crystal & symmetry & system & theory & remark & mean atomic volume [A^3/atom] & lab value \\
\hline
Co$_{3}$IrMoNi$_{3}$ & P-4m2 & - & DFT-LDA & doubtful & 11.0 & - \\
dysprosium oxide & P-3m1 & - & GGA-PBEsol & - & 13.2 & Dy2O3 (Ia-3): volume = 15.01 Å³/atom (diffraction) \\
O$_{9}$Pb$_{2}$SnTi$_{3}$ & Cmmm & - & DFT-LDA & - & 11.8 & - \\
Al$_{3}$GaMn$_{3}$O$_{12}$Y & R-3 & parallel spins & SCAN+rVV10 & - & 9.3 & - \\
Hf$_{3}$Ni$_{4}$Zn$_{2}$ & C2/m & - & HSE & - & 15.1 & - \\
C8H22N2O20 & P-1 & - & CHGNet 0.3.0+D3(BJ) (machine-learned potential) & - & 8.5 & volume = 9.01 Å³/atom (298 K, diffraction) \\
Re$_{3}$TaTi & Fmm2 & P = 10 GPa & PET-OMat-S (machine-learned potential) & - & 15.2 & - \\
NaRuS2 & P-3m1 & - & HSE & - & 17.7 & - \\
Cd$_{2}$ScZn & Fm-3m & - & r²SCAN & - & 19.1 & - \\
AlHf$_{3}$N$_{2}$ & Immm & - & GGA-PBEsol & - & 14.5 & - \\
ordered Si$_{3.5}$Ge$_{0.5}$C$_{3}$ & R3m & P = 1 GPa & DFT-LDA & - & 11.5 & - \\
Ga$_{5}$In$_{2}$P$_{6}$Sb & R3m & +1.5% (0001) biaxial strain & PET-OMAD-S (machine-learned potential) & - & 23.2 & - \\